DFT results

In3 Ti4 V1 [I4/mmm, #139] (+2% axial strain in the [100] direction) was studied in optB86b-vdW, where its calculated band-gap energy equals 0.00 eV.
Within WC, Na2Li2HfS2O2 [C2/m] is found to have a calculated band-gap energy of 1.62 eV.
C4S6 [P21/c] (at 1.5 GPa) was studied in HSE06+D3(BJ), where its calculated band-gap energy equals 2.01 eV.
Within DFT-HSE06, InGa2Al2P5 [I-4m2] (-4.5% biaxial strain in the (001) plane, other dimensions held) is found to have a calculated band-gap energy of 1.80 eV.
HfCrRuAl [F-43m] (spins up-up-down-down) was studied in DFT-PBEsol, where its calculated band-gap energy equals 0.00 eV.
Pb1 Pd5 Sn1 [P4/mmm, #123] (+1% axial strain in the [001] direction) was studied in DFT-r2SCAN, where its calculated band-gap energy equals 0.00 eV.
Within DFT (LDA), I1 In1 O6 Pb1 [P312, #149] is found to have a calculated band-gap energy of 0.97 eV.
B3 Ba5 F1 O9 [Cm, #8] was studied in mBJ, where its calculated band-gap energy equals 5.91 eV. Measurements on B3 Ba5 F1 O9 (orthorhombic, Sr5(BO3)3F type, Pnma) find an optical gap of 5.3 eV (single crystal, 300 K, optical absorption).
Within DFT-HSE06, HfSnPt2Se8 [P2/m] (-0.75% biaxial strain in the (001) plane) is found to have a calculated band-gap energy of 0.93 eV.
Within DSH, C10H20N6NiO8S2 [P-1, #2] is found to have a calculated band-gap energy of 7.09 eV.
Within DFT-PBEsol, B4 V3 [Immm, #71] (+3% strain along [001], no Poisson relaxation) is found to have a calculated band-gap energy of 0.00 eV.
Within optB88-vdW, C31H19N3 [Cc, #9] (biaxial ε_∥ = -1.5%, (001) plane) is found to have a calculated band-gap energy of 2.25 eV.
Mg1 Ni4 Si3 Y2 [P-4m2, #115] (biaxial ε_∥ = +1%, (110) plane) was studied in HSE12, where its calculated band-gap energy equals 0.00 eV.
Within sX-LDA, InAl4PSb4 [R3m] is found to have a calculated band-gap energy of 0.00 eV.
Within DSH, Al2Ge2O7 [C2/m] (at 9 GPa) is found to have a calculated band-gap energy of 7.74 eV.
Within DFT-HSE06, Hg1 Pb3 Se2 Te2 [Amm2, #38] is found to have a calculated band-gap energy of 0.71 eV.
Hg3 Pb1 Te4 [P-43m, #215] was studied in DFT-PBEsol, where its calculated band-gap energy equals 0.00 eV.
Within DFT-HSE06, Mg3ZnV2O8 [R-3m] (+1.2% uniaxial strain along [0001]) is found to have a calculated band-gap energy of 0.00 eV.
Within rev-vdW-DF2, Sn1 Te2 [P63mc, #186] is found to have a calculated band-gap energy of 0.00 eV.
C28H16N2 [C2/c] (at 6 GPa) was studied in HSE06+D3(BJ), where its calculated band-gap energy equals 1.89 eV.
Au1 Ni5 Pt4 [P4/mmm, #123] (nonmagnetic calculation) was studied in optB86b-vdW, where its calculated band-gap energy equals 0.00 eV.
C2H6Cl5TaTe [Cmc21, #36] ([010], [001] shear strain component = +3.6%) was studied in revPBE0, where its calculated band-gap energy equals 3.57 eV.
Fe1 Ni4 Pd4 [C2/m, #12] (biaxial ε_∥ = +1%, (100) plane) was studied in DFT-PBEsol, where its calculated band-gap energy equals 0.00 eV.
Within DFT-HSE06, As2 Cd1 La1 Li1 [P3m1, #156] (biaxial ε_∥ = -1.5%, (0001) plane) is found to have a calculated band-gap energy of 1.13 eV.